yttrium(III) oxide (Y2O3) (R-3c), (0001)-oriented surface, 10.1 Å film by PBE -> ionization potential 3.52 eV
rhombohedral boron nitride, 2D sheet, 1 layer by LDA -> ionization potential 6.09 eV
Cd2Cl6Mg (P-31m), 2D sheet, 2 layers by HSE06@PBE -> ionization potential 8.88 eV
Al4As3F3 (Cm), (010) surface, 7.9 Å film by HSE06@PBE -> ionization potential 6.13 eV
GeSeSn2Te2 (P3m1), (11-20)-oriented surface, 4.3 Å film by PBEsol -> ionization potential 4.80 eV
CCsNS (Pnma), (100)-oriented surface, 7.9 Å film by PBE0@PBE -> ionization potential 6.55 eV
Re3Se4Cl (P-1), sheet, 2 layers by LDA -> ionization potential 6.42 eV
O5TiW (Pmn21), (100)-oriented surface, 3.8 Å film by revPBE -> ionization potential 6.56 eV
BiInSe3, 2D sheet by PBE+D3(BJ) -> ionization potential 5.84 eV
MgO5Zn4 (I4/mmm), (110)-oriented surface, 8.5 Å film by r²SCAN+D3(BJ)-ATM -> ionization potential 5.08 eV
PbTiBr6 (R3), sheet, 2 layers by LDA (remark: doubtful) -> ionization potential 6.90 eV
Hf4TiSnS12 (P-1), sheet, 2 layers by r²SCAN+D3(BJ) -> ionization potential 6.70 eV
AuGaTe2 (R3m), (11-20)-oriented surface, 6.8 Å film by PBEsol -> ionization potential 4.88 eV
tungsten disulphide (WS2) (P63/mmc), 2D sheet, 1 layer by LDA -> ionization potential 5.90 eV [observed: WS2 (R3m): ionisation energy = 5.74 eV (film, 1 layer)]
O4SiSn (Cmmm), (010)-oriented surface, 13.0 Å film by PBE -> ionization potential 7.26 eV
dimagnesium germanide (Mg2Ge), (111)-oriented film, about 11 Å thick, with Ca for the outermost Mg by rSCAN -> ionization potential 2.16 eV
potassium metaantimonate (KSbO3) (R-3), (10-11)-oriented surface, 18.2 Å film by PBEsol -> ionization potential 4.84 eV
HgS, (110) film, about 10 Å thick, with Te for the outermost S by PBEsol -> ionization potential 4.61 eV
AlAs6Ga5 (Cm), (010)-oriented surface, 18.3 Å film by HSE06@PBE -> ionization potential 5.32 eV
orthorhombic ZnGeN2 (Pna21), (100) surface, 13.8 Å film by HSE06@PBE -> ionization potential 6.45 eV
LiNaSe (F-43m), (110)-oriented surface, 4.6 Å film by SCAN (remark: doubtful: the cells may differ in a second way, such as a distortion that only some of them made, so their differences needn't come from the stated change) -> ionization potential 4.50 eV
S2SnZn (R3m), 2D sheet, 2 layers by LDA (remark: doubtful) -> ionization potential 5.69 eV
GeBi2Te4 (R-3m), sheet, 1 layer by PBE -> ionization potential 5.16 eV
cesium strontium bromide (CsSrBr3) (Pnma), (100)-oriented surface, 16.8 Å film by PBE+D4 -> ionization potential 6.59 eV
Hf2S8SnTi (P2/m), 2D sheet, 1 layer by LDA -> ionization potential 6.45 eV
zinc-blende gallium(III) phosphide (F-43m), (110)-oriented surface, 5.8 Å film by PBEsol -> ionization potential 5.40 eV [observed: ionisation energy = 5.95 eV ((110) face)]
wurtzite zinc(II) selenide (P63mc), (10-10)-oriented surface, 10.4 Å film by PBEsol -> ionization potential 5.65 eV [observed: ZnSe (phase not stated): ionisation energy = 6.82 eV (photothreshold)]
AsIn3PSb (Cm), (010)-oriented surface, 6.6 Å film by WC -> ionization potential 4.84 eV
CdSe2Zn (Cm), (010)-oriented surface, 6.2 Å film by PBE0@PBE -> ionization potential 6.80 eV
Bi2SSeTe (R3m), 2D sheet, 1 layer by PBE+D3(BJ) (remark: doubtful) -> ionization potential 5.91 eV
disodium telluride (Na2Te), (110)-oriented film, about 8 Å thick, with Ag for the outermost Na by r2SCAN -> ionization potential 5.48 eV
CdMgSe2 (R3m), (11-20)-oriented surface, 8.6 Å film by r2SCAN -> ionization potential 6.29 eV